Computed values

Compound; Symmetry; Case; Method; Remark; Result; expt.
SnGeSi2As4; #12; -; r2SCAN+rVV10; -; "shear elastic modulus 22 GPa; E-modulus 55 GPa"; -
Sr2La2NiO7; #5; -; HSEsol; -; net magnetization 0.00 μB/atom; -
BaPd2Hg2; #139; -; r2SCAN meta-GGA; -; bulk modulus B 64 GPa; -
Sm(CN2)Cl; #11; -; the study of doping limits (r2SCAN, against HSE06's band edges); -; "E_C − E_F at the n-type doping limit 0.59 eV; E_pin(p-type) − E_VBM 1.98 eV"; -
La4Bi2MgO4; #64; -; r2SCAN meta-GGA; -; E_form -2.67 eV/atom; -
tin niobate; #143; -; HSE06 hybrid DFT; -; calculated band-gap energy 2.69 eV; SnNb2O6 (C2/c): optical gap 2.33 eV (roughly, with about 2.45 eV in most powders from a flux, at an unstated temperature, by diffuse reflectance)
Sb2AsS2; #12; (20-1) facet; r2SCAN+D4; -; E_surf 0.24 J m⁻²; -
Mn2Co2Al7; #12; -; r2SCAN meta-GGA; -; net magnetization 0.00 μB/atom; -
cadmium germanium nitride; #33; -; HSE06 hybrid DFT; -; E_form 0.00 eV/atom; -
RbSc21Se30; #12; -; r2SCAN meta-GGA; -; "volumetric mass density 4.17 g/cm3; E_compound − E_competing phases 25 meV/atom; atomization energy per atom 5.04 eV/atom; electronic density of states at the Fermi level N(E_F) 0.16 per eV per atom"; -
Ta6V8Ge3C10As3; Pm; -; r2SCAN meta-GGA; the magnetic order is undecided; net magnetization 0.03 μB/atom; -
ReAu5Bi3Sb3As6; #147; -; r2SCAN meta-GGA; +0.67 eV on another face; r²SCAN adsorption energy of CH3 0.20 eV; -
Cs2Na2SnSi11As10P2; #6; -; HSE06 hybrid DFT; -; calculated smallest direct gap 1.98 eV; -
Al4SiO8; #12; (001) facet; r2SCAN meta-GGA; -; E_surf 1.23 J m⁻²; -
Sm2ZrS5; #62; -; r2SCAN meta-GGA; 4f moments left out; net magnetization 0.00 μB/atom; -
Ba4CrTiS8; #26; -; r2SCAN meta-GGA; -; bulk modulus B 36 GPa; -
magnesium telluride; #164; -; HSE06 hybrid DFT; -; calculated smallest direct gap 2.70 eV; MgTe (F-43m): band gap 3.6 eV
BiTeSe4; #10; (11-2) facet; optB86b-vdW; perhaps lowered by a distortion; E_surf 0.34 J m⁻²; -
V3Ni10Si; #12; -; r2SCANh; -; calculated band-gap energy 0.00 eV; -
CsPtGa2; #166; -; r2SCAN+rVV10; -; bulk modulus B 46 GPa; -
chalcopyrite BeSiAs2; -; -; DD-r2SCANH with spin-orbit coupling; -; smallest vertical gap relative to the band gap E_g, both from DD-r2SCANH 0.02 eV; -
MgAl6GeN8; P21; -; HSEsol; -; E_form -1.37 eV/atom; -
chalcopyrite-type CuPN2; -; -; r2SCAN meta-GGA; -; mean atomic volume 9.6 Å^3/atom; -
Sr3Ge2Sb4; #14; -; r2SCAN meta-GGA; -; "volumetric mass density 4.98 g/cm3; atomization energy per atom 3.36 eV/atom"; -
Zr2NbGe2; #127; -; r2SCAN meta-GGA; -; mean atomic volume 18.5 Å^3/atom; -
magnesium metavanadate; #12; (001) facet; r2SCAN meta-GGA; -; E_surf 0.53 J m⁻²; -
Rb2NaLiCa4I12; #12; -; r2SCAN meta-GGA; -; calculated band-gap energy 4.36 eV; -
ScTiCN; #123; (001) facet; r2SCAN meta-GGA; -; r²SCAN adsorption energy E_ads of molecularly adsorbed NH3 -0.52 eV; -
Zr2W3Re; #212; -; r2SCAN meta-GGA; -; E_form -0.23 eV/atom; -
TlIn7P8S32; P-4; -; HSE06+D3; -; E_form -0.44 eV/atom; -
Be2PN3; #36; -; r2SCAN+rVV10; -; mean atomic volume 7.8 Å^3/atom; -
K9HC13O(OH)8; #1; -; r2SCAN+rVV10; -; mean atomic volume 12.4 Å^3/atom; -